Calculated properties

KInTe2 (potassium indium telluride) (I4/mcm) | GGA-PBEsol | calculated bandgap 0.9 eV
K2CdSe2O6 (R-3m), Bi at the Se position, 1 out of 8 | GGA-PBEsol | M_tot per cell 1 Bohr magnetons | highest spin moment of any atom 0.142 Bohr magnetons
GeBiSbTe4 (R3m), 2D sheet, N = 2 layers | TPSS (remark: doubtful) | ionisation energy 4.7 eV
Rb2AgInBr3Cl3 (Fmm2) | PET-MAD-S 1.6 (machine-learned potential) | highest Gamma-point phonon wavenumber of the calculated cell 258.9 cm-1
Heusler ScCu2In (Fm-3m), Cd at the In position, 1 out of 8 | r2SCAN meta-GGA (remark: doubtful) | substitutional energy 0.6 eV
GeSiO4 (I41md), (110) surface, 4.3 Å film | DFT-LDA (remark: doubtful: it includes the strain energy of another functional's geometry) | specific surface energy 1.4 J m-2
V (Im-3m), (110) surface, 10.6 Å film | WC (remark: doubtful: it includes the strain energy of another functional's geometry) | specific surface energy 2.6 J m-2; vs observed: V (bcc, Im-3m): mean surface energy 2.5 J/m²
Pd2AuSn2 intermetallic (P3m1) | GGA-PBEsol | ΔHf -0.4 eV/atom
alpha-NiS (P63/mmc), (11-20) face, t_film = 5.1 Å | DFT-LDA | N(E) within ~0.4 eV of EF 0.752 states/eV per atom
SrSi2 (strontium silicide) (P4132) | r2SCAN meta-GGA | unit-cell edge length a 6.543 Å; vs observed: a = 6.534 Å (polycrystal, powder X-ray diffraction)
AlGa2PAs2 (Imm2), (100) face, t_film = 6.0 Å | GGA-PBE | calculated bandgap 0.4 eV
AlNbAs2Br2 (Pm) | PBE+D3(BJ) | ΔHf -0.4 eV/atom
rock-salt TaC (Fm-3m), (110) surface, 7.9 Å film | GGA-PBEsol | work function 4.1 eV; vs observed: TaC (Fm-3m): work function 3.8 eV
LaNi2Ge2 (I4/mmm), (100) surface, 8.3 Å film | GGA-PBEsol | specific surface energy 1.4 J m-2
FeNi3B2 (iron nickel boride) (Fmm2), (110) face, t_film = 5.4 Å | DFT-LDA (remark: not the ground state) | work function 4.8 eV
RuPdZnPb (P4mm) | GGA-PBEsol | N(E) within ~0.4 eV of EF 0.487 states/eV per atom